Computed values

| compound | space group | system | method | remark | result | observed |
|---|---|---|---|---|---|---|
| ordered Mg0.75Zn0.25O | P-6m2 | uniaxial strain ∥ [11-20]: +3% | MVS | - | theoretical direct band gap 3.530 eV | - |
| Cd2ZnC3N6 | C2/m | - | HSE06 | - | theoretical VBM–CBM gap 3.54 eV | - |
| CoLaP | I4_1md | lattice fixed to that of LaRhP | LDA | - | net magnetization 0.00 Bohr magnetons per atom | - |
| CuPtSbS2 | Cmc2_1 | - | PBEsol | - | bulk modulus K 111 GPa | - |
| HgPb4S5 | R-3m | - | PBEsol | - | V/N 24.5 Å³ per atom | - |
| MgCo2B2 | I4/mmm | - | PBEsol | - | ρλ figure of merit for basal-plane transport 16.02 10⁻¹⁶ Ω m²; ρλ along the c-axis 43.44 10⁻¹⁶ Ω m²; ν (Hill average) 0.256; longitudinal acoustic velocity (polycrystalline average) 7.852 km s⁻¹; transverse sound velocity v_t of the polycrystalline aggregate 4.494 km s⁻¹; Debye temperature from elastic constants 700.6 K | - |
| AlGaScN3 | P3m1 | +1.5% (0001) biaxial strain | vdW-DF-C09 | - | V/N 10.0 Å³ per atom | - |
| InAl3AsSb3 | Cm | - | PET-OMat-S (machine-learned potential) | - | bulk modulus K 49 GPa | - |
| Ni2NbTi3 | Fmm2 | - | r2SCAN | - | ρ_calc 6.605 g/cm3; average nearest-neighbor distance 2.528 Å; length of lattice vector a 4.882 Å; lattice parameter b 8.943 Å; lattice parameter c 8.152 Å; average distance from the Ti site to its 15 nearest neighbors 2.941 Å | - |
| BaSiF6 | R-3m | uniaxial strain ∥ [0001]: +3% | LDA | - | lowest ω_opt(Γ) (< 0 if imaginary) -39.56 cm-1 | - |
| ScLaO3 | P2_1/m | - | PET-OMat-S (machine-learned potential) | - | bulk modulus K 88 GPa | - |
| AlAgO2 | I-42d | - | PBEsol | without LO-TO splitting | highest Γ-point phonon frequency 811 cm-1 | AlAgO2 (3-layer polytype, R-3m): highest zone-centre phonon = 711 cm⁻¹ (powder, Raman) |
| NaCl-type SnSe | - | - | PBEsol | without LO-TO splitting | highest Γ-point phonon frequency 38 cm-1 | - |
| BiSc3SeTe5 | Cm | -2% (100) biaxial strain | r2SCAN+rVV10 | - | longest Se–X distance (X = first-shell neighbor) 3.310 Å; (100) out-of-plane strain 1.438 % | - |
| Si3C | P31m | - | GFN1-xTB (tight binding) | - | ΔE_mix vs. P63/mmc Si and P63/mmc C 123.7 meV/atom | - |
| InAgAuPd | I-4m2 | -2.4% (100) biaxial strain | r2SCAN | - | theoretical VBM–CBM gap 0.00 eV | - |
| PbMo3 | Pm-3n | - | HSE06 | - | DOS within ~0.2 eV of E_F 0.444 states/eV per atom | - |
| SnIrZrLi | F-43m | - | r2SCAN | - | V/N 16.8 Å³ per atom | - |
| Co2IrLa | C2/m | - | optB86b-vdW | - | net magnetization 0.47 Bohr magnetons per atom | - |
| HgCdC4N4Se4 | I-4 | - | PBEsol | - | theoretical VBM–CBM gap 2.37 eV | - |
| InCuGeS4 | I-4 | +3% (100) biaxial strain | PBEsol | - | V/N 22.3 Å³ per atom | - |
| BiFe2SbO8 | Immm | - | PBEsol+U+SOC | not the ground state | highest spin moment of any atom 4.397 Bohr magnetons; maximum absolute site-resolved orbital moment m_orb 0.015 Bohr magnetons | - |
| TaSi4C5 | Cm | - | HSE06 | - | DOS within ~0.2 eV of E_F 0.105 states/eV per atom | - |
| BiZnCa | I4/mmm | - | TPSS | doubtful: it includes the strain energy of another functional's geometry | heat of formation -0.40 eV per atom | - |